Computed values

In the lab, Gd3Ga5O12 (Ia-3d) shows a band gap of 5.66 eV (single crystal, spectroscopic ellipsometry and transmittance). Calculations on GGG (Gd3Ga5O12) (at the r2SCAN geometry) with LC-ωPBE yield a theoretical minimum direct band gap of 10.63 eV.
With AM05, we obtain for GdCd4O(BO3)3 (Cm) a spin moment at the Gd site of 6.77 μ_B.
Experimentally, YAl2 (Fd-3m) has a bulk modulus of 80 GPa. Calculations on cubic Laves phase YAl2 with PET-MAD, Reuss's bound at 300 K, on a structure that the potential relaxed and DFT didn't yield a bulk modulus of 69 GPa.
When Ca2Ge (P63mc) is measured, the volume is 31.39 Å³/atom (diffraction). Calculations on Ca2Ge (Pnma, no. 62) with MS2 yield a V/N of 28 Å³ per atom.
Experimentally, WC (P-6m2) has a longitudinal speed of sound of 7.18 km/s (ceramic, 98.5% dense, sound velocity measurement), a transverse speed of sound of 3980 m/s and a Debye temperature of 493 K (calorimetric). With PBE+D3, we obtain for hexagonal WC (P-6m2) a longitudinal velocity of sound of 7.11 km/s, a transverse sound velocity vt of 4.33 km/s and a Debye characteristic temperature of 651 K.
Experiment gives As2S3 (amorphous) a longitudinal speed of sound of 2.6 km/s (298 K), a transverse speed of sound of 1.49 km/s (290 K) and a Debye temperature of 450 K (calorimetric, glass, from Cp-T curves up to Tg, ±50 K, heat capacity curves). Calculations on orpiment (As2S3) with rev-vdW-DF2 yield a longitudinal velocity of sound of 3.33 km/s, a transverse sound velocity vt of 2.01 km/s and a Debye characteristic temperature of 216 K.
Experimentally, CeCoIn5 (P4/mmm) has a volume of 22.80 Å³/atom (diffraction). With vdW-DF3-opt2, we obtain for CeCoIn5 (P4/mmm) a V/N of 23 Å³ per atom.
Measurements on HfV2 (Fd-3m) find a Debye temperature of 187 K (Laves phase, calorimetric). With AM05, we obtain for C15 HfV2 a longitudinal velocity of sound of 3.99 km/s, a transverse sound velocity vt of 0.505 km/s and a Debye characteristic temperature of 67.8 K.
As measured, ScPt3 (Pm-3m) has a = 3.954 Å (Cu3Au type). With r2SCAN meta-GGA, we obtain for L12 ScPt3 a cell length a of 3.978 Å.
As measured, Os (P63/mmc) has a C33 of 819.9 GPa (single crystal, 300 K), a C44 of 259.2 GPa (single crystal, 300 K) and a C66 of 268 GPa (single crystal). Calculations on Os (P63/mmc) with MS2 yield a single-crystal elastic constant C33 of 920 GPa, a single-crystal elastic constant C44 of 285 GPa and a single-crystal elastic constant C66 of 284 GPa.
With vdW-DF2, we obtain for Ba2B6O9(OH)4 (P2_1, no. 4) a ΔHf of -2.4 eV per atom.
In experiments on PdSe2 (Pbca), the highest zone-centre phonon is 271.5 cm⁻¹ (orthorhombic puckered pentagonal layered, 300 K, Raman). Calculations on orthorhombic PdSe2 with r2SCAN+rVV10, harmonic (remark: without LO-TO splitting) yield a highest optical phonon frequency at Γ of 266 cm⁻¹.
With HSE06+D3, we obtain for BaLa2In2S7 (Pbam, no. 55) a cell length a of 11.427 Å, a lattice constant b of 12.219 Å and a cell length c of 4.025 Å.
With HSE06 hybrid DFT, we obtain for K3Nb2AsSe11 (Cc, no. 9) a theoretical minimum direct band gap of 2.07 eV.
Experiment gives TmPO4 (I41/amd) a Young's modulus of 162 GPa (polycrystal, 98% dense) and a Poisson's ratio of 0.303 (polycrystal, 98% dense). Calculations on xenotime TmPO4 with optB86b-vdW yield a G (polycrystalline average) of 71.6 GPa, an orientation-averaged Young's modulus of 187 GPa, a polycrystalline Poisson's ratio ν of 0.304, a single-crystal elastic constant C11 of 301 GPa, a single-crystal elastic constant C12 of 33.4 GPa and a single-crystal elastic constant C13 of 102 GPa.
Calculations on defect chalcopyrite ZnGa2Se4 with PBE+D3 yield a V/N of 24 Å³ per atom.
When RbCaF3 (Pm-3m) is measured, the volume is 17.56 Å³/atom (diffraction). With r2SCANh, we obtain for cubic RbCaF3 a V/N of 18 Å³ per atom.
With BEEF-vdW, we obtain for bertrandite Be4Si2O7(OH)2 a G (polycrystalline average) of 74.8 GPa, an orientation-averaged Young's modulus of 170 GPa, a polycrystalline Poisson's ratio ν of 0.137, a single-crystal elastic constant C11 of 222 GPa, a single-crystal elastic constant C12 of 17.5 GPa and a single-crystal elastic constant C13 of 26.8 GPa.
When KO2 (I4/mmm) is measured, the formation enthalpy is -284.5 kJ/mol (tetragonal, 298 K). Calculations on CaC2-type KO2 with revPBE+D3 yield a ΔHf of -0.9 eV per atom.
Experimentally, K2Zn(CN)4 (Fd-3m) has a formation enthalpy of -100 kJ/mol (298 K). With PBE0, we obtain for K2Zn(CN)4 (Fd-3m) a ΔHf of -0.1 eV per atom.
Calculations on K3Cr2P3S12 (P2_1/c, no. 14) with vdW-DF-cx (remark: it relaxed far from the starting structure) yield a ΔHf of -0.7 eV per atom.
Measurements on GaTe (C2/m) find a band gap of 1.66 eV (298 K). Calculations on monoclinic GaTe (C2/m) (on the r2SCAN+rVV10 structure) with PBE0 yield a theoretical minimum direct band gap of 2.32 eV.
Measurements on Ta (Im-3m) find a longitudinal speed of sound of 4.1 km/s (polycrystal, 293 K), a transverse speed of sound of 2.09 km/s and a Debye temperature of 250 K (calorimetric, low-temperature limit). With vdW-DF-cx, we obtain for body-centered cubic Ta a longitudinal velocity of sound of 4.19 km/s, a transverse sound velocity vt of 1.98 km/s and a Debye characteristic temperature of 255 K.
Calculations on LiNb3O8 (P2_1/c, no. 14) (at the r2SCAN+D4 geometry) with r2SCAN meta-GGA yield an ε_inf of 5.18.